According to HSE06, Al1 Ga3 P2 Sb2 in Amm2 has a calculated E<sub>g</sub>^dir of 0.912 eV.
Measurements on Zn2V2O7 (C2/c) find a = 7.434, b = 8.325, c = 10.095 Å (powder X-ray diffraction, on the paper's own axes). According to r2SCAN, α-zinc pyrovanadate in C2/c (+2% isotropic strain within the (001) plane) has a cell parameter a of 7.616 Å, a unit cell dimension b of 8.429 Å, a length of lattice vector c of 9.991 Å, a density of 3.863 g/cm^3, an average nearest-neighbor distance ⟨d<sub>NN</sub>⟩ of 1.744 Å and a minimum distance from O to its nearest neighbors of 1.661 Å.
At the HSE06 level, MgNi2AuN in P4/mmm shows an average DOS within approximately ±0.4 eV of the Fermi level of 0.349 states/eV per atom.
According to N12, Al6 Cu2 Pt3 Rh1 in I4mm ((001)-plane biaxial strain: +2%, cell clamped out of plane) has an average DOS within approximately ±0.4 eV of the Fermi level of 0.353 states/eV per atom, an elastic strain energy of 9.610 meV atom⁻¹ and an average in-plane stress (σ<sub>xx</sub> + σ<sub>yy</sub>)/2 (tensile > 0) of 6.197 GPa.
At the PET-OMat-S (machine-learned potential) level, Ga1 Ir1 Sr1 Zn1 in R3m shows a volume of 23.1 Å3/atom.
At the HSE06+D3(BJ) level, As3 P1 in P-3m1 shows an average DOS within approximately ±0.4 eV of the Fermi level of 0.129 states/eV per atom, a highest Gamma-point phonon wavenumber of the calculated cell of 390.3 1/cm and a ΔH<sub>mix</sub> from the P-3m1 end members P and As of 18.83 meV atom⁻¹.
According to LDA, CaSO2 in Aea2 has a heat of formation of -2.11 eV/atom.
At the r2SCAN level, Al1 Au2 Ti1 in P4/mmm shows a direction-averaged ρλ of 10.21 10⁻¹⁶ Ω m², an ab-plane ρ × λ of 9.348 10⁻¹⁶ Ω m² and a bulk resistivity × MFP, c direction of 12.50 10⁻¹⁶ Ω m².
At the HSE06 level, ZrCdIn2 in P4/mmm shows a C<sub>33</sub> of 157.3 GPa, a C<sub>44</sub> of 45.97 GPa, a ν<sub>VRH</sub> of 0.264, a polycrystalline P-wave velocity of 4.266 km s⁻¹, a transverse wave speed c<sub>T</sub> in a polycrystalline solid of 2.416 km s⁻¹ and a Debye temperature from elastic constants of 287.4 K.
At the HISS level, Ta2NbB4 in Immm shows a volume of 10.2 Å3/atom.
According to DD-RSH-CAM, α-silver aluminium oxide (-0.5% isotropic strain within the (0001) plane) has a calculated E<sub>g</sub>^dir of 5.090 eV.
At the PBEsol level, ordered BaSe<sub>0.25</sub>Te<sub>0.75</sub> in Pmmm (-0.8% isotropic strain within the (001) plane) shows a volume of 39.8 Å3/atom.